Simulation summary

## Fe3RuPtNi (P3m1)
LDA results
remark: not the ground state; doubtful
spin polarisation near the Fermi level: 27.30 %

## PrZn5 (P6/mmm)
r2SCAN results
spin polarisation near the Fermi level: 48.32 %
largest spin moment on one atom: 2.026 μB

## HoBi (Fm-3m)
PBEsol results
spin polarisation near the Fermi level: -87.09 %
largest spin moment on one atom: 3.617 μB
experiment: ordered moment = 10.3 μB (tetragonally distorted rock-salt, antiferromagnetic, single crystal, for Ho, single-crystal neutron diffraction refinement)

## Ag3IrN (Pm-3m)
PBEsol results
remark: doubtful
spin polarisation near the Fermi level: -11.48 %
largest spin moment on one atom: 0.206 μB

## Ag2CuTi (P4/mmm), under an applied pressure of 16 GPa
PBEsol results
spin polarisation near the Fermi level: 42.48 %

## Co4GeMn2Sb (R-3m), ε_biax = -2% in the (0001) plane
LDA results
spin polarisation near the Fermi level: -30.50 %
largest spin moment on one atom: 2.949 μB
mean in-plane stress, positive in tension: -7.883 GPa

## Ti2Cr2AlN3 (P63mc), -4.5% biaxial strain in the (0001) plane
PBE results
remark: doubtful: a reported test of magnetic order or of stability may not show what is said of it
spin polarisation near the Fermi level: 32.39 %
largest spin moment on one atom: 2.233 μB

## Ba2O6RuTi (P4/mmm)
PBE results
remark: doubtful
spin polarisation near the Fermi level: 18.34 %
largest spin moment on one atom: 0.476 μB

## VSe2, sheet
PBEsol results
spin polarisation near the Fermi level: -11.19 %

## KLaO6Ru2 (P4/mmm)
PBE results
remark: doubtful
spin polarisation near the Fermi level: 12.67 %
largest spin moment on one atom: 0.337 μB

## MnNi2Si (P42/mmc)
PW91 results
remark: not the ground state
spin polarisation near the Fermi level: -30.93 %
largest spin moment on one atom: 3.134 μB

## ReS2Se2W (P-6m2), under an applied pressure of 4 GPa
optB88-vdW results
spin polarisation near the Fermi level: -15.21 %
largest spin moment on one atom: 0.387 μB

## Pb2MnN2 (I4/mmm)
r2SCAN+rVV10 results
remark: doubtful
spin polarisation near the Fermi level: 48.16 %

## AuCoCuIn (F-43m)
LDA results
remark: doubtful
spin polarisation near the Fermi level: -22.91 %

## LaO3V (Pm-3m)
r2SCAN results
remark: doubtful
spin polarisation near the Fermi level: 99.94 %
largest spin moment on one atom: 1.715 μB
experiment: LaO3V (distorted perovskite, Pnma): ordered moment = 1.3 μB (for V, neutron scattering)

## CoRu (R-3m)
optB88-vdW results
remark: not the ground state; doubtful
spin polarisation near the Fermi level: -8.30 %
largest spin moment on one atom: 0.910 μB